First-principles data

Formula & Symmetry & System & Functional & Calculated energy gap [eV] & expt. \\
\hline
NbMoSe$_5$ & P2$_1$/m, monoclinic & on the lattice of NbCrSe5 & rMGGAC & 0.00 & - \\
Pr2Zr2O5S2 & I4/mmm & -3% biaxial strain in the (001) plane & DFT-HSE06 & 2.60 & - \\
AGS (AgGaS$_2$) & R-3m, rhombohedral & +2.25% shear strain between [11-20] and [1-100] & GW (G₀W₀@r2SCAN) & 1.76 & unstrained AgGaS2 (chalcopyrite, I-42d): band gap 2.55 eV \\
GeSe2 & P21/c & on the lattice of SiSe2 & HSE06+D3 & 2.40 & unstrained GeSe2 (amorphous): optical gap 2.1 eV (298 K) \\
CdSn$_2$ZnO$_4$ & Imm2, orthorhombic & - & r2SCANh & 1.46 & - \\
RhPt$_5$Ag$_4$ & P4/mmm, tetragonal & - & HISS & 0.00 & - \\
LaSr$_3$Pd & I4mm, tetragonal & - & DFT-r2SCAN & 0.00 & - \\
MnFeCo$_3$Ni$_2$Pd & C2/c, monoclinic & - & DFT-HSE06 & 0.00 & - \\
NiAgPd$_2$In$_2$ & P3m1, trigonal & - & HISS & 0.00 & - \\
Mo$_4$RhPt & F-43m, cubic & - & DFT-HSE06 & 0.00 & - \\
LaY$_2$Al$_3$O$_9$ & Cm, monoclinic & - & DFT-HSE06 & 3.73 & - \\
HoKSe$_2$ & R-3m, rhombohedral & on the lattice of HoTlSe2 & DFT-HSE06 & 2.56 & - \\
GeSiO$_4$ & Cm, monoclinic & Cm order with 50% unlike pairs & PBE0@PBE & 7.12 & - \\
Pb$_2$HgS$_3$ & Immm, orthorhombic & - & LAK & 0.38 & - \\
Sc5AgS8 & F-43m & -0.5% biaxial strain in the (111) plane & DFT-r2SCAN & 1.68 & - \\
Cd$_2$Be$_3$Se$_5$ & I-4m2, tetragonal & - & DFT-HSE06 & 2.74 & - \\
Cr$_5$Sn & Cmmm, orthorhombic & - & DFT-HSE06 & 0.00 & - \\
Mo$_2$SSe$_3$ & P3m1, trigonal & +1.5% biaxial strain in the (0001) plane & HSE06@PBE & 0.97 & - \\
Ga$_4$AlP$_5$ & I-4m2, tetragonal & - & DD-r2SCANH & 2.32 & - \\
AgAuCdSiS$_4$ & I-4, tetragonal & - & DFT-PBEsol & 0.55 & - \\
Ca$_2$AlNS$_2$ & Cmc2$_1$, orthorhombic & - & TPSSh & 3.79 & - \\
Hf$_3$FeRh$_2$ & P4/mmm, tetragonal & - & AM05 & 0.00 & - \\
SnGe$_2$SiSe$_8$ & P-4, tetragonal & +1% biaxial strain in the (100) plane, other dimensions held & LAK & 2.43 & - \\
N & C2/m & at 1.5 GPa & DD-RSH-CAM & 14.25 & N2 (Pa-3): optical gap 8.5 eV (film, 6 K, VUV absorption) \\